{"compound": "Bi2 Hf1 O12 Sr2 Ta2", "space_group": "Pc", "method": "r2SCAN+rVV10", "net magnetic moment [μB per atom]": 0.00}
{"compound": "GaAlAs2O8", "space_group": "P-31m", "method": "r2SCAN+rVV10", "electrons' distance to the next band at their edge [eV]": 2.46, "holes' least distance to the next band, among the states near their edge [eV]": 0.00, "hole mass in the lightest direction [mₑ]": 1.66, "hole mass in the heaviest direction [mₑ]": 13.27, "distance from the holes' edge to the other spin's [eV]": 0.00, "holes' distance to the next band at their edge [eV]": 0.10}
{"compound": "Cu1 Ge1 Li1 O4 Zn1", "space_group": "Pc", "method": "DFT-r2SCAN", "calculated band gap [eV]": 0.26}
{"compound": "Ba1 Ca1 Cd1 Ga2 Ge1 O8", "space_group": "P3", "method": "DFT-HSE06", "calculated least direct gap [eV]": 3.60}
{"compound": "ordered Hf0.25Ti0.75O2", "space_group": "Cm", "method": "r2SCAN+rVV10", "density [g/cm³]": 4.99, "energy above competing phases [meV/atom]": 62, "cohesive energy [eV/atom]": 7.12}
{"compound": "Al2 Li2 Mg3 Se5 Te2", "space_group": "P-3m1", "method": "r2SCAN+rVV10", "density [g/cm³]": 3.96, "energy above competing phases [meV/atom]": 82, "cohesive energy [eV/atom]": 3.62}
{"compound": "Cr2 O11 Te4", "space_group": "P2_1", "method": "DFT-r2SCAN", "largest atomic moment [μB]": 2.38, "magnetisation [T]": 0.00, "lead of parallel spins over the best other order [meV per magnetic atom]": -2}
{"compound": "LaVO4", "space_group": "I41/a", "method": "G0W0 from r2SCAN (with r2SCAN's spin-orbit coupling added)", "calculated least direct gap by G0W0 with spin-orbit coupling [eV]": 5.23, "calculated excess of the least direct gap over the band gap by G0W0 with spin-orbit coupling [eV]": 0.11}
{"compound": "Ca1 Li4 N6 Si2 Sr2", "space_group": "C2/m", "method": "PBEsol ΔSCF, scaled to measurement", "estimated energy of Ce³⁺'s lowest 4f-5d absorption [eV]": 2.40}
{"compound": "N1 Ni4(100) slab", "space_group": "Pm-3m", "method": "DFT-r2SCAN", "remark": "on the Ni side of (100), next to Ni", "barrier to splitting adsorbed H2 in r2SCAN [eV]": 0.09, "energy of H2's fragments side by side in r2SCAN [eV]": -1.19, "transition-state energy for splitting H2 in r2SCAN [eV]": -0.77}
{"compound": "N6 Ta1 Th2 V1(010) slab", "space_group": "P2_1/c", "method": "DFT-r2SCAN", "surface energy [J/m²]": 1.31}
{"compound": "VGeSi", "space_group": "P4/nmm", "method": "DFT-r2SCAN", "volume [Å³ per atom]": 14.5}
{"compound": "As2 Cd2 Se2 Sr3", "space_group": "R-3m", "method": "r2SCANh", "calculated least direct gap [eV]": 1.69, "calculated band gap with spin-orbit coupling [eV]": 1.56, "density [g/cm³]": 5.24, "energy above competing phases [meV/atom]": 1}
{"compound": "Bi7RuO8(NO3)8", "space_group": "P2", "method": "DFT-HSE06", "calculated band gap [eV]": 2.36}
{"compound": "LiAs3O8", "space_group": "C2/m", "method": "r2SCAN+rVV10", "bulk modulus [GPa]": 188}
{"compound": "Co4GaGe3", "space_group": "R3", "system": "(11-20) surface", "method": "RPBE", "adsorption energy of H by RPBE [eV]": -0.28, "adsorption energy of S by RPBE [eV]": -1.20, "adsorption energy of H less that of S by RPBE [eV]": 0.92}